When rhombohedral Na2Nb4O11 in R3c, No. 161 is calculated with r2SCANh, the calculated band gap is 4.2 eV. When Na2Nb4O11 (C2/c) is measured, the band gap is 3.6 eV (powder).
When triclinic K2Cu3Ge4SiO14 in P-1, No. 2 is calculated with r2SCAN+U, the shear modulus G is 35 GPa and the tensile modulus is 89 GPa.
We ran r2SCAN+rVV10 on cubic In3AlP4 in P-43m, No. 215 and found that its E_form is -0.4 eV/atom.
We ran HSE06 on tetragonal BeCdGe2As4 in I-4, No. 82 and found that its magnetic moment is 0.0 μ_B/atom.
We ran r²SCAN on Sr4Ta2O9 in P-3c1 and found that its phononic thermal conductivity κ_ph parallel to the crystallographic a axis at room temperature from the BTE at the r2SCAN level is 1.70 W/mK, its lattice contribution to the thermal conductivity along b at room temperature (Boltzmann transport, r2SCAN meta-GGA) is 1.70 W/mK, its κ_L along c at room temperature (r2SCAN-BTE) is 2.08 W/mK, its mean free path above which phonons carry half of the heat at room temperature (Boltzmann transport, r²SCAN) is 10.0 nm, its isotope-pure κ_ph at room temperature, averaged over directions (BTE, r2SCAN) is 1.84 W/mK and its four-phonon contribution to the total scattering rate of heat-carrying phonons at room temperature (BTE, r2SCAN) is 6.6 %.
We ran HSE06 on monoclinic Ga2Al2GeO8 in C2/m, No. 12 and found that its calculated min. direct gap is 5.03 eV, its calculated E_g (with SOC) is 4.97 eV, its D_calc is 4.91 g/cm^3 and its ΔE vs. competing phases is 1 meV per atom.
When hexagonal LiSnP in P6_3mc, No. 186 is calculated with r²SCAN, the E_form is -0.4 eV/atom.
We ran r²SCAN on the (0001) surface of hexagonal Ca5Al5Sb in P-6m2, No. 187 and found that its E_surf is 0.5 J/m^2.